Computed values

Mg2PbSiSb4 [I-4, No. 82], (001) plane strained biaxially by +0.8% by HSE12 -> calculated bandgap 0.83 eV
In3GaSe3S [Cm, No. 8], +1.5% axial strain in the [001] direction by SevenNet-0+D3(BJ) (machine-learned potential) -> atomic volume 27.6 Å3/atom
TaMoIrPt [Pmmm, No. 47] by PBEsol+DMFT -> largest screened d-shell local moment in the paramagnetic phase 0.145 μB, maximum short-time (τ = 0) d-shell moment 1.750 μB, quasiparticle mass renormalisation 1.084
Ca2AlTaO6 [Fm-3m, No. 225] by SG4 -> atomic volume 11.3 Å3/atom
Mg5ZnO6 [P4/mmm, No. 123], (001) plane strained biaxially by +2% by PET-MAD-S 1.6 (machine-learned potential) -> ΔE vs. the undeformed cell 7.249 meV/atom, avg. in-plane stress (+ = tension) 5.901 GPa
BaSr3Sn4O12 [P4/mmm] by DFT-PBEsol -> calculated bandgap 1.19 eV
NaAgTe [P63/mmc, No. 194] by SevenNet-0 (machine-learned potential) -> GH 8.18 GPa, VRH Young's modulus 22.42 GPa, elastic stiffness coefficient c11 73.10 GPa, elastic stiffness coefficient c12 55.30 GPa, elastic stiffness coefficient c13 14.73 GPa, elastic stiffness coefficient c33 21.34 GPa
MgAl2TiO6 [R-3, No. 148] by DD-r2SCANH -> calculated bandgap 6.50 eV
Mo4SSe5Te2 [Pm, No. 6] by r2SCAN+rVV10 (remark: doubtful) -> effective mass of electrons 0.60 m₀
CuCo5 [P-62m] by DFT-PBEsol -> theoretical density 9.429 g/cm^3, mean NN distance 2.454 Å, lattice constant a 4.265 Å, lattice constant c 4.005 Å, average nearest-neighbor distance at the 12-coordinate Cu site 2.462 Å
Al3Au4Zn [P4/mmm, No. 123] by rSCAN -> density of states within about 0.2 eV of the Fermi energy 0.229 states/eV per atom
xenon (Xe) [P63/mmc, No. 194] by HSE06+BSE -> exciton binding energy (lowest direct state) 1.569 eV, excitation energy of the lowest-lying bright excitonic state 5.814 eV, n at 589 nm including e–h interaction 1.599; vs measured: Xe (solid, Fm-3m): exciton binding energy = 1 eV (Frenkel exciton, gap minus lowest exciton energy), refractive index = 1.49 (at 488 nm, 60 K)
Ga4GeBi2Se [I-42m, No. 121] by SevenNet-0 (machine-learned potential) (remark: without LO-TO splitting) -> highest phonon wavenumber at q = 0 (without LO–TO splitting) 209 1/cm
alpha-tungsten monocarbide, +4.5% shear deformation between [0001] and [11-20] by DFT-HSE06 -> calculated bandgap 0.00 eV; vs measured: unstrained WC (P-6m2): band gap = 0 eV (a metal, no gap)
Zn4HgTe5 [R3m, No. 160] by PBEsol0+SOC -> calculated bandgap 1.66 eV
InN [F-43m], -2.4% biaxial strain in the (001) plane by DFT-r2SCAN (remark: without LO-TO splitting) -> highest phonon wavenumber at q = 0 (without LO–TO splitting) 488 1/cm; vs measured: InN (F-43m): highest zone-centre phonon = 457 cm⁻¹ (film, Raman scattering)